Computed values

* NaNiF3 [Cmcm], neutral F vacancy (site 1 of 2), 30-atom cell: mBJ (remark: not the ground state) net spin moment of the cell 11 μB, largest spin moment on one atom 1.865 μB
* Ba₂CaRuO₆ [Fm3̄m]: PBEsol (remark: not the ground state) volume 14 Å³ per atom
* Au₃InSbBi [P2₁/m], (001) slab, slab thickness = 8.8 Å: HLE17 work function 5.2 eV
* LiTa3O8 [P21/c]: SevenNet-0+D3(BJ) (machine-learned potential) volume 12 Å³ per atom [measured: LiTa3O8 (C2/c): volume 11.41 Å³/atom (diffraction)]
* Cr4AlTe8 [F-43m]: HISS net magnetic moment 0.9 μB per atom
* Ca₃Pd₄Al₄ [I4̄2m], neutral Ca monovacancy (V_Ca) (site 2 of 2), relative to the pure elements, supercell of 33 atoms: PET-MAD-S 1.6 (machine-learned potential) formation energy 2.8 eV
* In₄Ga₄Se₇Te [Pm], neutral Ga-on-In antisite (Ga_In) (site 1 of 4), 32-atom simulation cell: rev-vdW-DF2 computed widest gap near the Fermi level 0.391 eV, computed gap between filled and empty levels 0.391 eV
* PbZnSe2 [P63mc], sheet, 2 layers: rev-vdW-DF2 cleavage energy 1.2 J/m²
* Y₆Bi₃TeSe₂ [C2/m], (010) slab, slab thickness = 19.2 Å: r2SCAN density of states within about 0.2 eV of the Fermi level 0.470 states/eV per atom
* Ba₂F₂BrI [P4mm], Br-site S (S_Br), 1-in-4 replacement: r2SCAN+D3(BJ)-ATM net spin moment of the cell 1 μB, largest spin moment on one atom 0.843 μB
* Pt₂AuGa₂ [P4/mbm], (100) slab, slab thickness = 11.1 Å: r2SCAN density of states within about 0.2 eV of the Fermi level 0.286 states/eV per atom
* Ni5AlSe2 [I4/mmm], sheet, 1 layer: r2SCAN+D3(BJ) mean distance to the nearest neighbour 2.353 Å, height between the outermost atoms 6.511 Å, lattice constant a 3.524 Å
* Hf2Ga2Al [Fdd2], (100) surface, 11.6 Å film: r2SCAN surface energy 1.8 J/m²
* MnGe₄Se₅ [I4], (110) slab, slab thickness = 12.3 Å: PBEsol electron affinity 3.8 eV
* Cu₂SiTe₃ [Imm2], (100) slab, slab thickness = 8.4 Å: r2SCAN+SOC density of states within about 0.2 eV of the Fermi level 0.162 states/eV per atom
* W₂CoPt [I4/mmm], (100) slab, slab thickness = 5.6 Å: HSE03+SOC (remark: doubtful) density of states within about 0.2 eV of the Fermi level 0.680 states/eV per atom